{"compound": "cubic Ta₈V₃CrIr₄", "space_group": "Pm3̄m, #221", "method": "DFT-PBEsol", "formation enthalpy [eV per atom]": -0.4}
{"compound": "orthorhombic ScHfYTi₅", "space_group": "Amm2, #38", "method": "MACE-MPA-0 (machine-learned potential)", "formation enthalpy [eV per atom]": 0.1}
{"compound": "ScPd2Sb", "space_group": "Fm-3m", "method": "DFT-r2SCAN", "formation enthalpy [eV per atom]": -0.9}
{"compound": "tetragonal Mn₂GeIn", "space_group": "P4/mmm, #123", "method": "RPA@PBEsol", "remark": "doubtful: it includes the strain energy of another functional's geometry", "formation enthalpy [eV per atom]": 0.1}
{"compound": "cubic VCrMnGe", "space_group": "F4̄3m, #216", "method": "SCAN", "remark": "doubtful", "formation enthalpy [eV per atom]": -0.3}
{"compound": "rhombohedral Rb₂K₂ZnBi₂", "space_group": "R3̄m, #166", "method": "optB88-vdW", "formation enthalpy [eV per atom]": -0.4}
{"compound": "orthorhombic GaAl₄NAs₄", "space_group": "Imm2, #44", "method": "mBEEF", "remark": "doubtful: it includes the strain energy of another functional's geometry", "formation enthalpy [eV per atom]": -0.6}
{"compound": "trigonal SrCd₂Sb₂", "space_group": "P3̄m1, #164", "method": "MS2", "remark": "doubtful: it includes the strain energy of another functional's geometry", "formation enthalpy [eV per atom]": -0.5}
{"compound": "GaAl3P3As", "space_group": "P3m1", "method": "PBEsol+D3", "formation enthalpy [eV per atom]": -0.5}
{"compound": "rhombohedral ZrHf₂SiC₄", "space_group": "R3m, #160", "method": "DFT-PBEsol", "formation enthalpy [eV per atom]": -0.5}
{"compound": "C15 TaCo₂", "method": "DFT-r2SCAN", "formation enthalpy [eV per atom]": -0.1}
{"compound": "hexagonal IrCo₅", "space_group": "P6̄2m, #189", "method": "r²SCAN+rVV10", "formation enthalpy [eV per atom]": 0.0}
{"compound": "rhombohedral FeAl (iron monoaluminide)", "space_group": "R3̄m, #166", "method": "WC", "remark": "not the ground state; doubtful: it includes the strain energy of another functional's geometry", "formation enthalpy [eV per atom]": -0.1, "observed": "FeAl (Pm-3m): formation enthalpy -50 kJ/mol (thermochemical measurement)"}
{"compound": "monoclinic CuAsSe₄", "space_group": "C2/m, #12", "method": "DFT-PBEsol", "formation enthalpy [eV per atom]": 0.0}
{"compound": "monoclinic ordered Si₀.₈Ge₀.₂S₀.₂Se₁.₈", "space_group": "Cm, #8", "method": "rev-vdW-DF2", "formation enthalpy [eV per atom]": -0.3}
{"compound": "monoclinic TaHfC₂", "space_group": "C2/m, #12", "method": "LAK", "remark": "doubtful: it includes the strain energy of another functional's geometry", "formation enthalpy [eV per atom]": -0.9}
{"compound": "trigonal Hg₅ZnS₃Se₃", "space_group": "P3m1, #156", "method": "PET-OMat-S (machine-learned potential)", "formation enthalpy [eV per atom]": -0.2}
{"compound": "orthorhombic MgIr₂Sn₂", "space_group": "Pmmn, #59", "method": "MS1", "remark": "doubtful: it includes the strain energy of another functional's geometry", "formation enthalpy [eV per atom]": -0.4}
{"compound": "tetragonal Ba₂AlO₃Br", "space_group": "P4/nmm, #129", "method": "MS1", "formation enthalpy [eV per atom]": -2.8}
{"compound": "tetragonal SnPtO₄", "space_group": "I4₁md, #109", "method": "DFT-PBEsol", "formation enthalpy [eV per atom]": -1.2}
{"compound": "monoclinic Ba₃MoO₆", "space_group": "C2/m, #12", "method": "DFT-PBEsol", "formation enthalpy [eV per atom]": -2.6}
{"compound": "rhombohedral Bi₃AsTe₆", "space_group": "R3m, #160", "method": "SCAN+rVV10", "remark": "doubtful: it includes the strain energy of another functional's geometry", "formation enthalpy [eV per atom]": -0.1}
{"compound": "tetragonal Sc₂TiZnN", "space_group": "P4/mmm, #123", "method": "DFT-HSE06", "remark": "doubtful: it includes the strain energy of another functional's geometry", "formation enthalpy [eV per atom]": -1.0}
{"compound": "rhombohedral Ti₃Nb₄N₇", "space_group": "R3̄m, #166", "method": "DFT-PBEsol", "formation enthalpy [eV per atom]": -1.5}
{"compound": "rhombohedral RaVF₆", "space_group": "R3̄m, #166", "method": "DFT-PBEsol", "formation enthalpy [eV per atom]": -3.3}
{"compound": "tetragonal Ni₃Al (trinickel aluminide)", "space_group": "I4/mmm, #139", "method": "DFT-r2SCAN", "formation enthalpy [eV per atom]": -0.4, "observed": "Ni3Al (Pm-3m): formation enthalpy -160 kJ/mol (give or take 0.017, at room temperature, by solution calorimetry)"}
{"compound": "Au4Ag3", "space_group": "Immm", "method": "DFT-r2SCAN", "formation enthalpy [eV per atom]": -0.1}
{"compound": "tetragonal MnAg₅Al", "space_group": "P4/mmm, #123", "method": "DFT-HSE06", "formation enthalpy [eV per atom]": 0.0}
{"compound": "monoclinic ordered Ga₀.₄In₀.₆N", "space_group": "C2/m, #12", "method": "DFT-PBEsol", "formation enthalpy [eV per atom]": 0.1}
{"compound": "triclinic C₈H₉FN₂O₃", "space_group": "P1̄, #2", "method": "rVV10", "formation enthalpy [eV per atom]": -0.5}
{"compound": "rhombohedral CoNi₂Si₄", "space_group": "R3̄m, #166", "method": "DFT-r2SCAN", "formation enthalpy [eV per atom]": -0.3}
{"compound": "Pt2PdSi2", "space_group": "P4/mbm", "method": "DFT-r2SCAN", "formation enthalpy [eV per atom]": -0.5}